In$_2$SbP (space group P$\bar{4}$m2)
functional: HSE06
calculated least direct gap: 0.33 eV
calculated band gap with spin-orbit coupling: 0.14 eV

strontium gallium nitride Sr$_3$GaN$_3$ (space group P6$_3$/m), (0001) surface plane
functional: r²SCAN
semilocal electron affinity: 2.74 eV
semilocal ionisation energy: 3.63 eV

titanium iron arsenide Ti$_4$Fe$_2$As$_3$ (space group Amm2)
functional: r²SCAN
formation energy: -0.8 eV/atom

yuanjiangite (AuSn), (10$\bar{1}$0) surface plane
functional: RPBE
adsorption energy of CO by RPBE: -0.02 eV
adsorption energy of COOH by RPBE: -0.03 eV
adsorption energy of CO less that of COOH by RPBE: 0.02 eV

Bi$_4$GeTe$_7$ (space group P$\bar{3}$m1)
functional: HSE06+D3
calculated least direct gap: 0.73 eV
calculated band gap with spin-orbit coupling: 0.12 eV
density: 8.00 g/cm³
energy above competing phases: 4 meV/atom
observed: band gap 0.22 eV (0 K), band gap 0.21 eV (powder, temperature dependence of resistivity in the intrinsic region), density 7.638 g/cm³ (trigonal, calculated from lattice parameters)

R-niobium pentoxide(111) surface
functional: r²SCAN
surface energy: 0.8 J/m2

intermetallic NbNi$_2$Al$_5$ (space group I4/mmm)
functional: r²SCAN
volume: 14 Å³/atom

platinum gallium boride Pt$_9$Ga$_3$B$_4$ (space group P$\bar{6}$2c), (10$\bar{1}$2) surface plane
functional: r²SCAN
surface energy: 1.3 J/m2

cesium platinum germanide CsPtGe (space group Cmce)
functional: r²SCAN
bulk modulus: 41 GPa

tin telluride Sn$_5$Te$_7$ (space group C2/m), B interstitial (B$_{\mathrm{i}}$)
functional: r2SCAN+rVV10
binding energy of one added B atom: -1.15 eV
volume that one added B atom takes up: 30.8 Å³
change of the cell's net moment with one B atom added: 0.00 μB

titanium telluride TiTe$_5$ (space group Cmcm)
functional: r2SCAN+rVV10
magnetic moment: 0.0 μB/atom

Sc$_4$O$_4$S$_3$ (space group Amm2)
functional: HSE06
calculated least direct gap: 2.60 eV